BiNaS₂ (space group Cm, no. 8) was studied in r2SCANh, where its theoretical bandgap energy equals 1.9 eV. Experiment gives BiNaS2 (alloy, Fm-3m) a band gap of 1.4 eV (nanostructure, optical absorption).
Within HSEsol, RhSSb (space group Pmn2₁, no. 31) is found to have a theoretical bandgap energy of 0.5 eV.
Ge₂Ni₃Pt (space group P4mm, no. 99) was studied in r2SCAN, where its theoretical bandgap energy equals 0.0 eV.
Cs₂MnO₄Rb (space group Imm2, no. 44) (ferromagnetic alignment) was studied in LDA+U, where its theoretical bandgap energy equals 1.9 eV.
Within r2SCAN, Mg3Hg3Se5Te (space group P3m1) (on the lattice of Cd3Hg3Se5Te) is found to have a theoretical bandgap energy of 0.0 eV.
Within HSE06, CdHfN2 (space group I41/amd) is found to have a theoretical bandgap energy of 1.6 eV.
C6H8B2O4 (space group P-1) (+1.2% biaxial strain in the (010) plane) was studied in r2SCAN+D3(BJ), where its theoretical bandgap energy equals 3.4 eV.
O₃ZnZr (space group I4/mcm, no. 140) was studied in HSE06, where its theoretical bandgap energy equals 2.1 eV.